formula; space group; case; theory; remark; result; lab value
SbTaBr8; P2/m, monoclinic; -; PBE+D3(BJ); -; calculated band gap 0.36 eV; -
Ni2Ag2F7; C2/m, monoclinic; -; PBE+U; -; volume 13.1 Å³/atom; -
NiSn; Pm-3m, cubic; -; PBEsol; -; "density 9.380 g/cm³; mean distance to the nearest neighbour 2.732 Å; lattice constant a 3.155 Å; mean distance from the Ni site to its 8 nearest neighbours 2.732 Å"; -
chalcopyrite MgSiN2; -; +1.6% uniaxial strain along [001], other dimensions held; r2SCAN; -; "energy relative to the unstrained cell 1.791 meV/atom; uniaxial stress, positive in tension 3.395 GPa"; -
Mg2CdZnO4; Pm; +0.8% biaxial strain in the (001) plane; r2SCAN; -; "energy relative to the unstrained cell 0.798 meV/atom; mean in-plane stress, positive in tension 1.247 GPa"; -
α-NiS; P63/mmc; -; SCAN; -; volume 13.0 Å³/atom; volume 13.60 Å³/atom (diffraction)
Ag3Sn; Pm-3m, cubic; -; PBE; -; "density 9.464 g/cm³; mean distance to the nearest neighbour 3.016 Å; lattice constant a 4.265 Å; mean distance from the Ag site to its 12 nearest neighbours 3.016 Å"; Ag3Sn (Cu3Ti type (oP8), Pmmn): density 9.93 g/cm³
GaP; P6_3mc, hexagonal; on the lattice of GaAs; PBEsol+D3(BJ); without LO-TO splitting; top optical phonon 324 cm-1; unstrained GaP (F-43m): highest zone-centre phonon 364.8 cm⁻¹ (far-infrared ellipsometry)